Crystal; Symmetry; Method; Mean atomic volume [Å^3/atom]; experimental value
Ga2P4SiZn; I-42m; r²SCAN+rVV10; 19.4; -
defect chalcopyrite cadmium thiogallate; I-4; r²SCAN; 22.9; volume 22.37 Å³/atom (diffraction)
HgSe4Tl2; Cmc2_1; r²SCAN; 30.5; -
Co3Cs2Se4; Ibam; r²SCAN+rVV10; 26.9; -
ZnZr3; Pm-3m; r²SCAN; 20.5; -
Ga2LiMnO5; C2/m; r²SCAN+U; 10.0; -
As2HfLi2; P-3m1; r²SCAN; 18.4; -
SrBr2 (strontium bromide); C2/m; r²SCAN; 35.6; SrBr2 (P4/n): volume 32.22 Å³/atom (diffraction)